DFT results

We ran HSE06 hybrid DFT on CdFeNpO6 in P42nm and found that its size of the largest magnetic moment inside any iron atomic sphere is 4.03 Bohr magnetons and its size of the largest magnetic moment inside any oxygen atomic sphere is 0.10 Bohr magnetons.
When Li2V(CO3)(PO4) in P21 is calculated with HSE06 hybrid DFT, the size of the largest magnetic moment inside any vanadium atomic sphere is 1.53 Bohr magnetons.
When MgMn2SnO6 in R3 is calculated with HSE06 hybrid DFT, the size of the largest magnetic moment inside any manganese atomic sphere is 4.09 Bohr magnetons.
When LiSrTiF6 in Cc is calculated with HSE06 hybrid DFT, the size of the largest magnetic moment inside any titanium atomic sphere is 0.72 Bohr magnetons.
Experiment gives CuV2O6 (P-1) an ordered moment of 0.72 μB (for Cu, assuming one of two possible magnetic structures, extrapolated to 0 K, by neutron diffraction, on a powder). When brannerite-type CuV2O6 in C2/m is calculated with HSE06 hybrid DFT, the size of the largest magnetic moment inside any copper atomic sphere is 0.76 Bohr magnetons.
When CsFe(SeO3)(SeO4) in R32 is calculated with HSE06 hybrid DFT, the size of the largest magnetic moment inside any iron atomic sphere is 4.02 Bohr magnetons and the size of the largest magnetic moment inside any oxygen atomic sphere is 0.12 Bohr magnetons.
When RbNa2Mn3(P2O7)2Cl in C2/c is calculated with HSE06 hybrid DFT, the size of the largest magnetic moment inside any manganese atomic sphere is 4.23 Bohr magnetons.
We ran HSE06 hybrid DFT on CuInVO5 in P21/c and found that its size of the largest magnetic moment inside any copper atomic sphere is 0.76 Bohr magnetons and its size of the largest magnetic moment inside any oxygen atomic sphere is 0.15 Bohr magnetons.
We ran HSE06 hybrid DFT on Bi7Fe3Ti3O21 in Cm and found that its size of the largest magnetic moment inside any iron atomic sphere is 3.92 Bohr magnetons and its size of the largest magnetic moment inside any oxygen atomic sphere is 0.11 Bohr magnetons.
When BaSr2Y2Cu2PtO10 in Cm is calculated with HSE06 hybrid DFT, the size of the largest magnetic moment inside any copper atomic sphere is 0.70 Bohr magnetons.
We ran HSE06 hybrid DFT on K2(BF4)F2 in Cm and found that its size of the largest magnetic moment inside any fluorine atomic sphere is 0.48 Bohr magnetons.
When Cs3MoBr7 in Cm is calculated with HSE06 hybrid DFT, the size of the largest magnetic moment inside any molybdenum atomic sphere is 1.53 Bohr magnetons.
When ordered Sr0.75Ca0.25VO3 in P2/m is calculated with HSE06 hybrid DFT, the size of the largest magnetic moment inside any vanadium atomic sphere is 0.75 Bohr magnetons.
When Li3PdIn2O6 in C2/m is calculated with HSE06 hybrid DFT, the size of the largest magnetic moment inside any palladium atomic sphere is 0.56 Bohr magnetons and the size of the largest magnetic moment inside any oxygen atomic sphere is 0.10 Bohr magnetons.
When cobalt hydroxybromide in C2/m is calculated with HSE06 hybrid DFT, the size of the largest magnetic moment inside any cobalt atomic sphere is 2.66 Bohr magnetons.
When C10H11Cl4CuN3 in P-1 is calculated with HSE06 hybrid DFT, the size of the largest magnetic moment inside any copper atomic sphere is 0.65 Bohr magnetons.